EAM (force field) run on Cu2NiFe2 (Immm) finished: lowest optical phonon at the zone centre (negative if imaginary) = 72.43 cm⁻¹
DFT (PBE) run on rock salt HfN, uniaxial strain ∥ [001]: -3%, transverse dimensions constant finished: lowest optical phonon at the zone centre (negative if imaginary) = 486.7 cm⁻¹
DFT (PBEsol) run on Be3ZnO4 (I-42m), +1.5% biaxial strain in the (001) plane, other dimensions held finished: lowest optical phonon at the zone centre (negative if imaginary) = 243.4 cm⁻¹, mean electronic relative permittivity = 3.497, long-wavelength refractive index (mean over directions) = 1.870, birefringence (extraordinary less ordinary index) = -0.008
DFT (PBE) run on Zn2SSe (P3m1) finished: lowest optical phonon at the zone centre (negative if imaginary) = 60.82 cm⁻¹
DFT-LDA run on TiS2 (P-3m1) finished: lowest optical phonon at the zone centre (negative if imaginary) = 188.2 cm⁻¹
DFT (PBE) run on In6P2NAs3 (P31m) finished: lowest optical phonon at the zone centre (negative if imaginary) = 47.13 cm⁻¹
SevenNet-l3i5 (machine-learned potential) run on Cd2MgTeO6 (Fm-3m) finished: lowest optical phonon at the zone centre (negative if imaginary) = -276.7 cm⁻¹
PBE+D3(BJ) run on HfSnS4 (P-3m1), +2.4% biaxial strain in the (0001) plane finished: lowest optical phonon at the zone centre (negative if imaginary) = 26.25 cm⁻¹, mean electronic relative permittivity = 8.147
DFT (PBEsol) run on GaSbP2 (P-4m2) finished: lowest optical phonon at the zone centre (negative if imaginary) = 37.98 cm⁻¹
PET-OMat-S (machine-learned potential) run on Nb3TaN4 (Pmm2), (001) biaxial strain, ε = +4.5% finished: lowest optical phonon at the zone centre (negative if imaginary) = 144.9 cm⁻¹
DFT (PBEsol) run on Y2BiO2 (I4/mmm), +1.5% biaxial strain in the (001) plane, other dimensions held finished: lowest optical phonon at the zone centre (negative if imaginary) = 55.38 cm⁻¹
MACE-MPA-0+D3(BJ) (machine-learned potential) run on Al3YO6 (R-3) finished: lowest optical phonon at the zone centre (negative if imaginary) = 149.5 cm⁻¹
PBEsol+D3(BJ) run on Li4OS (P-43m) finished: lowest optical phonon at the zone centre (negative if imaginary) = -90.30 cm⁻¹
DFT (PBE) run on Al2InSc3N6 (P4mm), (001) biaxial strain, ε = +0.8% finished: lowest optical phonon at the zone centre (negative if imaginary) = -140.6 cm⁻¹
DFT (PBEsol) run on HfSSe, atomically thin sheet, biaxial in-plane strain ε = -1% finished: lowest optical phonon at the zone centre (negative if imaginary) = 106.6 cm⁻¹
PET-OMat-S (machine-learned potential) run on GaBiPAs (P3m1) finished: lowest optical phonon at the zone centre (negative if imaginary) = 31.23 cm⁻¹
MACE-MPA-0+D3(BJ) (machine-learned potential) run on TiHfBiLiO6 (F-43m) finished: lowest optical phonon at the zone centre (negative if imaginary) = -255.5 cm⁻¹
DFT (PBEsol) run on Al2Sc3BN6 (C2/m) finished: lowest optical phonon at the zone centre (negative if imaginary) = -682.8 cm⁻¹
PET-OMat-S (machine-learned potential) run on Zn4Ca7BaS12 (Pm) finished: lowest optical phonon at the zone centre (negative if imaginary) = 40.63 cm⁻¹
MACE-MPA-0 (machine-learned potential) run on Cu2HgSnO4 (I-42m) (remark: doubtful: it relaxed to a cell whose proportions differ from the given one's by over 8%) finished: lowest optical phonon at the zone centre (negative if imaginary) = -63.58 cm⁻¹
MACE-MPA-0 (machine-learned potential) run on Hg2ZnSTe2 (P3m1) finished: lowest optical phonon at the zone centre (negative if imaginary) = 21.09 cm⁻¹
DFT (PBE) run on beta-Si3N4, +1.5% (0001) biaxial strain, out-of-plane dimension fixed finished: lowest optical phonon at the zone centre (negative if imaginary) = 184.2 cm⁻¹, mean electronic relative permittivity = 4.332; vs measured: unstrained Si3N4 (P63/m): electronic permittivity = 4
GFN1-xTB (tight binding) run on CuPt-ordered In2PAs, (0001) biaxial strain, ε = +1% finished: lowest optical phonon at the zone centre (negative if imaginary) = 30.16 cm⁻¹
PET-OMat-S (machine-learned potential) run on GaAlAsSb (R3m) finished: lowest optical phonon at the zone centre (negative if imaginary) = 56.73 cm⁻¹
DFT (PBEsol) run on Al2GaP3 (I-4m2), (100) biaxial strain, ε = +2% finished: lowest optical phonon at the zone centre (negative if imaginary) = 106.0 cm⁻¹, mean electronic relative permittivity = 9.174, long-wavelength refractive index (mean over directions) = 3.029
PBE+D3 run on wurtzite InSb, +1.6% axial strain in the [1-100] direction finished: lowest optical phonon at the zone centre (negative if imaginary) = 22.79 cm⁻¹
PET-OMat-S (machine-learned potential) run on Sc4AlN5 (R-3m) finished: lowest optical phonon at the zone centre (negative if imaginary) = 118.9 cm⁻¹
DFT (PBEsol) run on HfTiN2 (P4/mmm), +0.8% uniaxial strain along [110] finished: lowest optical phonon at the zone centre (negative if imaginary) = 202.2 cm⁻¹
PET-OMat-S (machine-learned potential) run on B2 MnNi, (001) biaxial strain, ε = +1% finished: lowest optical phonon at the zone centre (negative if imaginary) = 238.3 cm⁻¹
DFT (PBEsol) run on In2SeS, atomically thin sheet finished: lowest optical phonon at the zone centre (negative if imaginary) = 36.87 cm⁻¹
PET-OMAD-S (machine-learned potential) run on ReSeTe, sheet finished: lowest optical phonon at the zone centre (negative if imaginary) = 115.8 cm⁻¹
SevenNet-0 (machine-learned potential) run on TiHfPb2O6 (P4mm) finished: lowest optical phonon at the zone centre (negative if imaginary) = 35.81 cm⁻¹